Compound & Symmetry & Case & Method & Remark & Result & experiment \\
\hline
scandium indium gallium nitride (Sc3InGa2N6) & No. 156 & Sc_{In} (q = 0), relative to the pure elements, supercell of 48 atoms & DFT (PBEsol) & - & energy of formation -4.47 eV & - \\
15R-ZnS & R3m & B substituting for Zn (site 3 of 5), 20% B & r2SCAN meta-GGA & - & a 3.758 Å; lattice constant c 44.76 Å; mean distance between the dopant and its 4 nearest neighbours 2.143 Å; relative variation of the volume per atom -6.836 % & - \\
GeSi4C & No. 8 & B_{C}, substituted fraction x = 1/6 & DFT (PBE) & - & a 12.19 Å; cell parameter along the b axis 3.562 Å; lattice constant c 5.240 Å; mean distance between the dopant and its 4 nearest neighbours 2.059 Å; relative variation of the volume per atom 0.691 % & - \\
TiGe2O6 & No. 5 & (001) slab, 17.6 Å slab & DFT (PBE) & - & surface energy per unit area 0.43 J m⁻² & - \\
MgO & Fm-3m & (001) surface, 8.5 Å film & HSE06 hybrid DFT & - & calculated Eg^dir 4.894 eV & bulk MgO (Fm-3m): band gap 7.8 eV \\
fcc Sn & - & (311) slab, 8.6 Å slab & DFT-LDA & doubtful: the cells may differ in a second way, such as a distortion that only some of them made, so their differences needn't come from the stated change & surface energy per unit area 0.51 J m⁻² & Sn (I41/amd): mean surface energy 0.685 J/m² (solid-vapour, at the melting point) \\
RuCoGeSi & No. 4 & (100) slab, 4.6 Å slab & r2SCAN meta-GGA & doubtful: it includes the strain energy of another functional's geometry & surface energy per unit area 2.11 J m⁻² & - \\
Hf3P2Se2S & No. 38 & - & DFT (PBE) & - & crystallographic density Dx 7.996 g/cc; ⟨dNN⟩ 2.593 Å; a 3.543 Å; cell parameter along the b axis 12.60 Å; lattice constant c 7.329 Å; average distance from S to its 3 nearest neighbors 2.491 Å & - \\